DFT results

Cd1 Ge1 S4 Zn1 (I-4, #82)
functional: GGA-PBEsol
lowest zone-centre optic mode frequency (negative when imaginary): 75.72 cm-1
mean clamped-ion dielectric constant: 6.579
n_avg (long-wavelength limit, mean over directions): 2.565
linear birefringence (e-ray index minus o-ray index): -0.007

Al8 Co1 Ni2 Pt1 (C2/m, #12)
functional: HSE
E_f: -0.4 eV atom⁻¹

Ag3 La4 Zn1 (P4/mmm, #123), at 2 GPa
functional: GGA-PBEsol
volume per atom: 25 Å³ per atom

Au1 Cl1 (I4_1/amd, #141), +3% biaxial strain in the (001) plane
functional: r²SCAN
a: 7.116 Å
unit-cell parameter c: 8.432 Å
density: 7.231 g/cc
lattice strain perpendicular to the (001) planes: -2.234 %
measured: unstrained Au1 Cl1 (I41/amd): density = 7.6 g/cm³; unstrained Au1 Cl1 (tetragonal, I41/amd): a = 6.743, c = 8.694 Å

Ti4ZnC2S (P-6m2)
functional: SG4
electronic density of states near the Fermi level (within about 0.2 eV): 0.513 states/eV per atom

Ac1 Cs1 Se1 Te1 (R3m, #160), -0.8% uniaxial strain along [0001]
functional: HSE
mean ε_trans: 0.201 %

Co1 Fe1 (R-3m, #166)
functional: PBEsol+SOC
total magnetic moment per atom: 2.2 μB/atom
measured: Co1 Fe1 (ordered CsCl type, Pm-3m): saturation moment per atom = 2.5 μB (298 K, atomically ordered, approximate value)

ordered Cd0.2Hg0.8Te (I-4, #82)
functional: GGA-PBEsol
E_f: -0.2 eV atom⁻¹

CsK2Tl2H5 (C2/m)
functional: HSE
theoretical E_g (direct): 1.471 eV
hole effective mass (harmonic mean over directions): 0.713 m_0

Mn2AlB2 MAB phase, -1% uniaxial strain along [100]
functional: PET-OMat-S (machine-learned potential)
strain energy per atom: 1.110 meV atom⁻¹
uniaxial stress σ (positive in tension): -3.993 GPa

ordered Sr3Sn0.5Ge0.5O (Fm-3m, #225)
functional: r2SCAN0
theoretical E_g: 1.0 eV

ordered In0.8Ga0.2P0.4Sb0.6 (R3m, #160), +2% biaxial strain in the (0001) plane
functional: r²SCAN
volume per atom: 31 Å³ per atom

Hg1 Mn3 S2 Te2 (Cm, #8)
functional: r²SCAN
E_f: -0.7 eV atom⁻¹

Ag1 I1 O3 (R3m, #160)
functional: GGA-PBEsol
remark: doubtful: two programs disagree under PBEsol
E_f: -0.2 eV atom⁻¹
measured: Ag1 I1 O3 (Pca21): formation enthalpy = -40.9 kcal/mol (298 K)

In (I4/mmm), +3% biaxial strain in the (100) plane
functional: HSE
theoretical E_g: 0.0 eV
measured: unstrained In (I4/mmm): band gap = 0 eV (a metal, no gap)

Cs2 O5 S1 Se1 (P1, #1)
functional: r2SCAN+rVV10
volume per atom: 23 Å³ per atom